First-principles data

According to PET-OMAD-S (machine-learned potential), trigonal ordered W₀.₅Mo₀.₅N in P3m1 has an elastic modulus C44 of 213.3 GPa, an isotropic Poisson ratio (VRH) of 0.276, a polycrystalline longitudinal sound velocity of 6.880 km s⁻¹, a polycrystalline transverse sound velocity of 3.827 km s⁻¹ and a Debye temperature from elastic constants of 590.4 K.
At the rVV10 level, hexagonal dicesium selenide (Cs₂Se) in P6₃/mmc (pressure: 0.5 GPa) shows a conduction-band effective mass of 0.27 mₑ.
At the PBEsol level, orthorhombic Cu5 Eu1 K1 Pd5 in Cmm2 (biaxially strained by +0.75% in the (001) plane) shows a V/N of 16.7 Å3/atom.
According to GFN1-xTB (tight binding), trigonal Ag1 Cl2 Cu1 in P3m1 (biaxially strained by +1.2% in the (0001) plane) has a conduction-band effective mass of 0.69 mₑ.
According to LDA, rhombohedral Al1 La2 O6 Sc1 in R3̄ (remark: doubtful) has a conduction-band effective mass of 2.34 mₑ.
According to LDA, trigonal Ge2 Mg1 O5 Sn1 in P3m1 (remark: doubtful: it relaxed to a cell whose proportions differ from the given one's by over 8%) has a V/N of 13.6 Å3/atom.
At the PBEsol level, tetragonal Ba1 O2 S1 Sn1 in P4/mmm (pressure: 8 GPa) shows a V/N of 16.6 Å3/atom.
At the revPBE level, trigonal C1 Ge2 Sn3 in P3m1 shows a density of states N(E) averaged over approximately EF ± 0.2 eV of 0.109 states/eV per atom.
According to SCAN, orthorhombic Ge2 O6 Ti1 Zr1 in Amm2 (remark: doubtful) has a conduction-band effective mass of 1.84 mₑ.
According to HSE06@PBE, trigonal ordered Mg₀.₅Zn₀.₅O in P3m1 ([11̄00], [112̄0] shear strain component = +1.5%) has a theoretical smallest valence-to-conduction band gap at the same k-point of 3.441 eV. In the lab, Mg0.5Zn0.5O (alloy, P63mc) shows a band gap of 4.5 eV (film).
At the r²SCAN level, a sheet of Zr2TaNbS4Se4 (+1.5% biaxial strain in its plane) (remark: doubtful) shows a density of states N(E) averaged over approximately EF ± 0.2 eV of 0.521 states/eV per atom.
According to WC, WMnB8 in P2/m (remark: doubtful: it includes the strain energy of another functional's geometry) has a formation enthalpy of -0.26 eV/atom.
According to PBE+D3(BJ), tetragonal Br2 O2 Sr1 Zr1 in P4mm has a theoretical smallest valence-to-conduction band gap at the same k-point of 2.161 eV.
According to PBEsol, wurtzite mercury(II) telluride (at the lattice parameters of CdTe) (remark: doubtful) has an elastic modulus C44 of 10.64 GPa, an isotropic Poisson ratio (VRH) of 0.374, a polycrystalline longitudinal sound velocity of 2.779 km s⁻¹, a polycrystalline transverse sound velocity of 1.248 km s⁻¹ and a Debye temperature from elastic constants of 128.9 K. Experiment gives unstrained HgTe (F-43m) a Poisson's ratio of 0.344 (isotropic average of measured elastic constants), a longitudinal speed of sound of 2.76 km/s (298 K) and a Debye temperature of 141.5 K.
At the r²SCAN level, cubic hafnium nickel stannide (HfNiSn) in F4̄3m (at the lattice parameters of HfPdSn) shows a magnetization M of 0.00 Bohr magnetons per atom.
According to PBE, rhombohedral Sm1 Sr1 in R3̄m has a V/N of 47.1 Å3/atom.